{"compound": "tetragonal CuAuLa₂", "space_group": "P4/mmm, no. 123", "method": "GAM", "calculated energy gap [eV]": 0.00}
{"compound": "rhombohedral ordered Mg₀.₅Cd₀.₅O", "space_group": "R3m, no. 160", "method": "PBEsol0", "calculated energy gap [eV]": 2.78}
{"compound": "InGaAl2P4", "space_group": "Cm", "method": "HSE", "calculated energy gap [eV]": 2.23}
{"compound": "Sr2CoAuP2", "space_group": "P-6m2", "method": "GGA-PBEsol", "calculated energy gap [eV]": 0.00}
{"compound": "CuAuF4", "space_group": "C2/m", "method": "PBEsol+SOC", "calculated energy gap [eV]": 0.00}
{"compound": "tetragonal LuSi₂NbO₈", "space_group": "I4̄, no. 82", "method": "DSH+SOC", "calculated energy gap [eV]": 5.33}
{"compound": "ZrSnS2Se2", "space_group": "C2/m", "method": "HSE", "calculated energy gap [eV]": 0.75}
{"compound": "trigonal ordered PbSe₀.₅Te₀.₅", "space_group": "P3m1, no. 156", "system": "at 0.5 GPa", "method": "TASK", "calculated energy gap [eV]": 1.81, "lab value": "PbSe0.5Te0.5 (alloy, Fm-3m) at ambient pressure: band gap = 0.3 eV (300 K, optical gap)"}
{"compound": "rhombohedral Ga₂BiLaO₆", "space_group": "R3, no. 146", "method": "CAM-B3LYP+SOC", "calculated energy gap [eV]": 6.80}
{"compound": "CdZn4O5", "space_group": "R3m", "method": "LDA", "calculated energy gap [eV]": 0.15}
{"compound": "SC16 gallium monoarsenide", "space_group": "Pa3̄, no. 205", "system": "+3% uniaxial strain along [001]", "method": "r2SCAN+D3(BJ)", "calculated energy gap [eV]": 0.00, "lab value": "unstrained GaAs (zincblende, F-43m): band gap = 1.43 eV"}
{"compound": "hexagonal krypton (Kr)", "space_group": "P6₃/mmc, no. 194", "system": "at 2 GPa", "method": "ωB97X", "calculated energy gap [eV]": 13.19, "lab value": "Kr (solid, Fm-3m) at ambient pressure: band gap = 11.7 eV (from Wannier series limit, n=2 and 3 lines, optical exciton series)"}